Task: estimate the PBEsol result for hexagonal VSe in P63/mmc (cell parameters taken from NiSe) (remark: without LO-TO splitting).
Answer: highest-frequency Γ mode without LO–TO splitting 306 cm-1

Task: estimate the PBEsol result for tetragonal ZrVN in P4/nmm (remark: without LO-TO splitting).
Answer: highest-frequency Γ mode without LO–TO splitting 523 cm-1

Task: estimate the PBEsol result for orthorhombic NbTiMo2 in Cmmm (remark: without LO-TO splitting).
Answer: highest-frequency Γ mode without LO–TO splitting 248 cm-1

Q: What does PET-OMAD-S (machine-learned potential) give for beta-LiAl in Fd-3m (remark: without LO-TO splitting)?
A: The highest-frequency Γ mode without LO–TO splitting is 359 cm-1.

Q: What does PBEsol give for 6H-SiC in P63mc (biaxial ε∥ = +2.4%, (11-20) plane) (remark: without LO-TO splitting)?
A: The highest-frequency Γ mode without LO–TO splitting is 881 cm-1.
Experiment gives unstrained SiC (3-layer polytype, F-43m) a highest zone-centre phonon of 795 cm⁻¹ (Raman).

Q: What does PBEsol give for rhombohedral MoGeC2 in R3m (remark: without LO-TO splitting)?
A: The highest-frequency Γ mode without LO–TO splitting is 661 cm-1.

Task: estimate the MACE-MPA-0 (machine-learned potential) result for tetragonal AlCo2Ag in P4/mmm (remark: without LO-TO splitting).
Answer: highest-frequency Γ mode without LO–TO splitting 275 cm-1

Q: What does PBEsol give for D022 TiAl3 ([001] axis strained uniaxially by +0.8%) (remark: without LO-TO splitting)?
A: The highest-frequency Γ mode without LO–TO splitting is 351 cm-1.

Q: What does PBEsol give for HgZn2S2Te in P3m1 (remark: without LO-TO splitting)?
A: The highest-frequency Γ mode without LO–TO splitting is 317 cm-1.

Task: estimate the PET-OMAD-S (machine-learned potential) result for cubic antiperovskite Sr3NBi (remark: without LO-TO splitting).
Answer: highest-frequency Γ mode without LO–TO splitting 243 cm-1

Task: estimate the PBEsol result for hexagonal TaScS2 in P-6m2 (remark: without LO-TO splitting).
Answer: highest-frequency Γ mode without LO–TO splitting 424 cm-1

Q: What does PBEsol give for tetragonal TiRuAgAl in I-4m2 (remark: without LO-TO splitting)?
A: The highest-frequency Γ mode without LO–TO splitting is 323 cm-1.